| Crystal | Symmetry | System | Functional | Bulk elastic modulus [GPa] | lab value |
|---|---|---|---|---|---|
| PdAu intermetallic | Pmma, No. 51 | - | PET-OMAD-S (machine-learned potential) | 182 | - |
| scandium palladium phosphide (ScPd5P) | P4/mmm, No. 123 | - | PBEsol | 182 | - |
| rubidium sodium magnesium arsenide (RbNaMg2As2) | P4mm, No. 99 | - | MACE-MPA-0 (machine-learned potential) | 21 | - |
| CaLaPd intermetallic | Cmcm, No. 63 | - | SevenNet-l3i5 (machine-learned potential) | 34 | - |
| In2Al4P5Sb | P3m1, No. 156 | - | PBEsol | 72 | - |
| Ba4SnSiSe8 | Pm | - | PBEsol | 29 | - |
| Li2GeN2 | I4/mmm, No. 139 | - | PET-OMat-S (machine-learned potential) | 44 | - |
| lithium strontium selenide (Li2SrSe2) | P-3m1, No. 164 | - | PBEsol | 40 | - |
| Ta2Co3Ru3 | Fmmm | - | SevenNet-0 (machine-learned potential) | 234 | - |
| InAlB2N4 | Pm | - | PET-MAD-S 1.6 (machine-learned potential) | 243 | - |
| HgGa4P4Te | R3m | - | PET-OMat-S (machine-learned potential) | 63 | - |
| magnesium platinum silicide (MgPt2Si2) | C2/m, No. 12 | - | MACE-MPA-0 (machine-learned potential) | 145 | - |
| ZrZnGe2 | P4/nmm | - | HSE06 | 112 | - |
| Ta2Pb | Cmcm | - | HSE06 | 170 | - |
| magnesium gold nitride (Mg3AuN) | Pm-3m, No. 221 | - | HSE06 | 90 | - |
| NbRhCo4 intermetallic | F-43m, No. 216 | - | PET-OMat-S (machine-learned potential) | 196 | - |
| Pb2CdSn2S5 | R-3m | - | PET-OMat-S (machine-learned potential) | 55 | - |
| RuCuIn | P4/nmm | - | PET-MAD-S 1.6 (machine-learned potential) | 139 | - |
| CaCuAgIn intermetallic | F-43m, No. 216 | - | PET-OMAD-S (machine-learned potential) | 65 | - |
| Mg2CdSe2Te | Cmc2_1, No. 36 | - | PET-OMat-S (machine-learned potential) | 41 | - |
| Sc3NiGa3Ge2 | P-62m | - | PBEsol | 102 | - |
| calcium platinum boride (CaPt3B) | P4mm, No. 99 | - | PET-OMAD-S (machine-learned potential) | 169 | - |
| Ba2Ti3MnAs4O2 | Fmmm, No. 69 | - | PET-OMat-S (machine-learned potential) | 61 | - |
| strontium calcium chloride (Sr3CaCl8) | I4/mmm, No. 139 | - | PBEsol | 39 | - |
| Sn4Ge3Pb3 | R3m, No. 160 | - | PET-OMAD-S (machine-learned potential) | 40 | - |
| Sc3GeTe2 | Immm, No. 71 | - | PET-OMAD-S (machine-learned potential) | 69 | - |
| TiNbSi3C5 | P3m1 | - | SevenNet-0 (machine-learned potential) | 195 | - |
| InMg5 intermetallic | P4/mmm, No. 123 | - | PBEsol | 39 | - |
| LiSrAs | P63/mmc | - | SOGGA11 | 42 | - |
| Mg4Hg2Se4TeS | Cm, No. 8 | - | PBEsol | 46 | - |
| WC-type NbN | - | at p = 5 GPa | PBEsol | 360 | NbN (hexagonal epsilon-NbN, P63/mmc) at ambient pressure: bulk modulus 360 GPa (powder, synchrotron XRD in diamond-anvil cell) |
| Cd2MgSeTe2 | Cm, No. 8 | - | PBEsol | 42 | - |